Calculated properties

SevenNet-l3i5 (machine-learned potential) predicts that InPtRuSb in Cm, No. 8 (biaxial ε∥ = -1.2%, (001) plane) has a volume of 19.5 Å³ per atom. PBEsol predicts that NiPt2Fe in P4/mmm, No. 123 has a volume of 13.2 Å³ per atom. LDA predicts that GaZn2CuSe4 in R3m, No. 160 (biaxial ε∥ = +2%, (0001) plane) has a volume of 22.3 Å³ per atom. rigid-ion Morse (force field) gives α-quartz GeO2 in P3221 a volume of 16.6 Å³ per atom. Experiment gives it a volume of 13.53 Å³/atom (diffraction). PBE+D3(BJ) gives NbScSe2Te2 in P-6m2, No. 187 a volume of 24.6 Å³ per atom. MACE-MPA-0 (machine-learned potential) gives Co8CN in Fm-3m, No. 225 a volume of 10.1 Å³ per atom. r2SCAN gives Ru3PdGe4 in Pm, No. 6 a volume of 15.0 Å³ per atom. PET-MAD-S 1.6 (machine-learned potential) gives Al2LuScO6 in P21/c, No. 14 (pressure: 9 GPa) a volume of 10.3 Å³ per atom. MACE-MPA-0 (machine-learned potential) gives In3P2As in Imm2, No. 44 a volume of 27.6 Å³ per atom. PBE gives Cr2NBr in P3m1, No. 156 (remark: doubtful) a volume of 14.5 Å³ per atom. SevenNet-l3i5 (machine-learned potential) predicts that TiYLa2O6 in P3m1, No. 156 has a volume of 14.1 Å³ per atom. PET-OMAD-S (machine-learned potential) predicts that PbGe in F-43m, No. 216 (pressure: 4.5 GPa) has a volume of 29.0 Å³ per atom. PBEsol gives CoPtGeSi in Pm, No. 6 (biaxial ε∥ = -1.5%, (100) plane) a volume of 13.5 Å³ per atom. PET-MAD-S 1.6 (machine-learned potential) predicts that ordered KCd0.5Hg0.5I3 in P4/mmm, No. 123 (pressure: 4.5 GPa) has a volume of 36.2 Å³ per atom. PBE gives ordered W0.5Mo0.5O3 in Pmm2, No. 25 a volume of 14.4 Å³ per atom. SevenNet-0 (machine-learned potential) gives W2MoCrN4 in P-3m1 a volume of 9.9 Å³ per atom. PET-OMat-S+D3(BJ) (machine-learned potential) gives ordered Mg0.25Zn0.75O in Pm, No. 6 a volume of 12.1 Å³ per atom. PBE gives cubic SrTiO3 in Pm-3m (at 3 GPa) a volume of 12.0 Å³ per atom. When SrTiO3 (Pm-3m) at ambient pressure is measured, the volume is 11.91 Å³/atom (diffraction). PBE predicts that LaSi2TaO8 in I-4m2, No. 119 has a volume of 12.2 Å³ per atom. SevenNet-l3i5 (machine-learned potential) predicts that zeta-Zn13Fe has a volume of 14.7 Å³ per atom. Measurements on it find a volume of 14.66 Å³/atom (293 K, diffraction). MACE-MPA-0 (machine-learned potential) gives SnSi2 in Fm-3m, No. 225 a volume of 22.4 Å³ per atom. SCAN gives NaLi2As in Fm-3m, No. 225 a volume of 16.2 Å³ per atom. MACE-MPA-0 (machine-learned potential) predicts that VTi4CN4 in Immm, No. 71 (biaxial ε∥ = +1.6%, (001) plane) has a volume of 9.6 Å³ per atom. SevenNet-l3i5 (machine-learned potential) gives NbO2 (niobium dioxide) in C2/m, No. 12 (biaxial ε∥ = -1.2%, (100) plane) a volume of 14.0 Å³ per atom. When unstrained NbO2 (I41/a) is measured, the volume is 11.72 Å³/atom (diffraction). PBEsol gives Ni3PtGeSi3 in Pm, No. 6 (under uniaxial strain of +3% in the [100] direction) a volume of 13.0 Å³ per atom. rev-vdW-DF2 gives ReSnSe4 in P2/m, No. 10 a volume of 23.2 Å³ per atom. PBE predicts that InN (indium nitride) has a volume of 16.1 Å³ per atom. In experiments on InN (P63mc), the volume is 15.39 Å³/atom (diffraction). r2SCAN gives GaAuTe2 in P-3m1, No. 164 a volume of 24.9 Å³ per atom. PET-OMAD-S (machine-learned potential) predicts that ordered Sn0.25Si0.25Ge0.5 in P3m1, No. 156 (ordered, space group P3m1, 33% unlike pairs) has a volume of 24.7 Å³ per atom. PBE+D3 gives ordered In0.5Ga0.5S in P-6m2, No. 187 a volume of 24.2 Å³ per atom. r2SCAN predicts that sphalerite-type cadmium selenide (pressure: 4 GPa) has a volume of 27.1 Å³ per atom. In experiments on CdSe (P63mc) at ambient pressure, the volume is 28.05 Å³/atom (diffraction). PET-OMat-S (machine-learned potential) predicts that simple cubic tin has a volume of 29.4 Å³ per atom. Experimentally, Sn (I41/amd) has a volume of 27.05 Å³/atom (diffraction).